Simulation summary

According to vdW-DF3-opt1, Si2CGe (P3m1) (+1.6% equibiaxial strain in (0001)) has an atomic volume of 15.6 A^3/atom.
According to MACE-MPA-0 (machine-learned potential), Na3VS3Se (R3m) (remark: without LO-TO splitting) has a highest Γ-point phonon frequency of 445 cm^-1.
According to HSE06 hybrid DFT, Ir2Ni (P-3m1) (-1% uniaxial strain along [11-20]) has a DOS within ~0.2 eV of EF of 0.508 states/eV per atom, a spin polarization ratio near the Fermi energy of 7.70 %, a highest spin moment of any atom of 1.260 Bohr magnetons, an E_strain of 2.092 meV atom⁻¹ and a uniaxial stress (+ tensile, − compressive) of -5.276 GPa.
According to PET-OMAD-S (machine-learned potential), Zr2As (I4/mmm) (remark: without LO-TO splitting) has a highest Γ-point phonon frequency of 279 cm^-1.
According to r2SCAN+D3(BJ)-ATM, La4S2TeSeH4 (C2/m) has a calculated Eg of 2.31 eV.
At the GGA-PBEsol level, BaAg2As4 (Fddd) (at the lattice parameters of BaAg2P4) shows a softest optical mode frequency at q = 0 (negative if unstable) of -27.61 cm^-1.
According to HSE12s, Nb2Pd (P4/nmm) (at 2 GPa) has a softest optical mode frequency at q = 0 (negative if unstable) of 72.63 cm^-1.
According to SevenNet-0 (machine-learned potential), ScHf3C2S2 (P3m1) has a formation energy from the elements of -1.40 eV/atom.
In experiments on unstrained ZnSe (wurtzite, P63mc), the band gap is 2.8 eV (300 K, direct). At the HSE06 hybrid DFT level, 2H-zinc selenide (+1% equibiaxial strain in (11-20)) shows a calculated Eg of 2.34 eV.
According to HSE06 hybrid DFT, Ir2PdGa3 (P4/mmm) has a bulk modulus of 206 GPa.
According to r2SCAN meta-GGA, Ru4Al3In9 (P1) ((001) plane strained biaxially by +2.4%, remaining dimensions unchanged) has a softest optical mode frequency at q = 0 (negative if unstable) of 48.87 cm^-1.
In experiments on unstrained ZnSiO3 (C2/c), the volume is 11.05 Å³/atom (diffraction). At the GGA-PBEsol level, ilmenite-type zinc metasilicate (-0.75% [1-100] uniaxial strain) shows an atomic volume of 9.0 A^3/atom.
At the GGA-PBEsol level, WSiC2 (R3m) shows an elastic Debye temperature θD of 540.3 K.
According to DFT-LDA, Sc6CoNi3Zn2 (I4mm) has a DOS within ~0.4 eV of EF of 0.715 states/eV per atom.
According to MACE-MPA-0 (machine-learned potential), WPd2Ag (P4/mmm) (+1.5% equibiaxial strain in (001)) has an E_strain of 5.512 meV atom⁻¹ and a direction-averaged in-plane stress σip (positive for tension) of 3.599 GPa.
According to GGA-PBEsol, CsScTe2 (R-3m) (remark: without LO-TO splitting) has a highest Γ-point phonon frequency of 233 cm^-1.